Computed values

tetragonal MgC2 (space group P4_2/mnm, #136), under biaxial strain of +0.5% in the (001) plane by r²SCAN -> lattice parameter along the a axis 3.956 Å, length of lattice vector c 4.918 Å, calculated density 2.086 g/cm^3, average nearest-neighbor distance 1.555 Å, shortest C–neighbor distance in the first coordination shell 1.246 Å, d_max from C to its first coordination shell 1.246 Å [experiment: unstrained MgC2 (tetragonal, P42/mnm): a = 3.92, c = 5.02 Å, density = 2.1 g/cm³]
tetragonal Ba4SbTe2Cl (space group I4/mmm, #139) by AM05 (remark: doubtful) -> CBM effective mass 0.33 mₑ
rhombohedral RhAg2CsF6 (space group R-3, #148) by PET-MAD-S 1.6+D3(BJ) (machine-learned potential) -> Voigt–Reuss–Hill shear modulus 8.83 GPa, E_VRH 24.69 GPa, C11 73.27 GPa, C12 56.18 GPa, C13 31.15 GPa, C33 34.26 GPa
lime (CaO), under +1.8% shear between [110] and [001] by LDA -> E_strain 1.087 meV atom⁻¹, stress in shear 1.471 GPa
Cd5HgSe3Te3 (space group P3m1) by PET-MAD-S 1.6+D3(BJ) (machine-learned potential) -> formation enthalpy -0.6 eV per atom
tetragonal NiTi2 (space group I4/mcm, #140) by PBEsol -> average volume per atom 14 A^3/atom [experiment: NiTi2 (Fd-3m): volume = 14.94 Å³/atom (diffraction)]
monoclinic Sn2ZrHfS8 (space group Cm, #8) by r²SCAN+D3(BJ)+SOC (remark: doubtful) -> directional harmonic mean hole mass ⟨1/mh*⟩⁻¹ 0.953 mₑ
Pd2Ni4Zn5Cd (space group I4/mmm) by r²SCAN+rVV10 -> average DOS within approximately ±0.4 eV of the Fermi level 0.352 states/eV per atom, mixing energy relative to PdNi2Zn3 and PdNi2Cd3 in the P4/mmm structure 24.76 meV atom⁻¹
rhombohedral AlLiS2 (space group R-3m, #166) by r²SCAN -> formation enthalpy -1.4 eV per atom
tetragonal AgRhW2 (space group I4/mmm, #139) by vdW-DF-cx -> average DOS within approximately ±0.2 eV of the Fermi level 0.931 states/eV per atom, mean carrier speed at the Fermi energy 3.590 10⁵ m/s
orthorhombic AlGa5P4Sb2 (space group Pmm2, #25) by PBEsol -> formation enthalpy -0.3 eV per atom
tetragonal Mn3V2Ti (space group P4/mmm, #123) by r²SCAN (remark: doubtful) -> average DOS within approximately ±0.2 eV of the Fermi level 0.605 states/eV per atom, electron spin polarization in an energy window around EF -20.25 %, largest on-site spin moment 2.773 Bohr magnetons